Compound  Symmetry  System  Theory  Remark  Maximum zone-center phonon frequency (no LO-TO splitting) [cm^-1]  experiment
cubic Lu$_4$Bi$_3$P  Pm$\bar{3}$m  -  revTPSS  without LO-TO splitting  163  -
tetragonal CuS  P4$_2$/mmc  at p = 20 GPa  GGA-PBE  without LO-TO splitting  414  CuS (P63/mmc): highest zone-centre phonon = 475 cm⁻¹ (film, Raman spectroscopy)
tetragonal Ga$_2$Al$_2$B$_3$As$_7$  I$\bar{4}$m2  -  GGA-PBEsol  without LO-TO splitting  599  -
wurtzite InP  -  at p = 1 GPa  Vashishta (force field)  without LO-TO splitting  363  InP (zinc blende, F-43m) at ambient pressure: highest zone-centre phonon = 305 cm⁻¹ (single crystal, 300 K, Raman scattering)